DFT results

BiSbSe3 (C2/m) by HSE06+D3 -> V/N 28.9 Å³/atom
HfZrCu2Ga2 (P-6m2), under uniaxial strain of -0.5% in the [0001] direction by MACE-MPA-0 (machine-learned potential) -> V/N 16.3 Å³/atom
CaPdGe (P21/c) by MACE-MPA-0 (machine-learned potential) -> V/N 20.9 Å³/atom
NiAuAgIn2 (P3m1), -3% uniaxial strain along [11-20] by PBEsol -> V/N 18.5 Å³/atom
Sr2Co3O5 (Cmmm) by r2SCAN -> V/N 13.2 Å³/atom
ScPtAu2 (P4/mmm) by PBEsol -> V/N 16.8 Å³/atom
Cu2Se (copper(I) selenide) (Pn-3m) by CHGNet 0.3.0 (machine-learned potential) -> V/N 24.8 Å³/atom; vs experiment: Cu2Se (F-43m): volume 16.60 Å³/atom (diffraction)
H8NC3Cl (P21/c), under uniaxial strain of +1.2% in the [010] direction by r2SCAN -> V/N 9.5 Å³/atom; vs experiment: unstrained H8NC3Cl (P21/c): volume 9.42 Å³/atom (296 K, diffraction)
Hg2Zn3S2Te3 (R3m), under uniaxial strain of +1.5% in the [1-100] direction by Stillinger-Weber (force field) -> V/N 26.8 Å³/atom
C2H4N2S2 (P21/c) by r²SCAN+D3(BJ) -> V/N 12.1 Å³/atom
CoNiSn (P-62m) by HSE06 -> V/N 13.6 Å³/atom; vs experiment: CoNiSn (P63/mmc): volume 12.76 Å³/atom (diffraction)
Fe3CoPd2Ni6 (P4mm), biaxial ε∥ = +0.5%, (110) plane by r2SCAN -> V/N 11.8 Å³/atom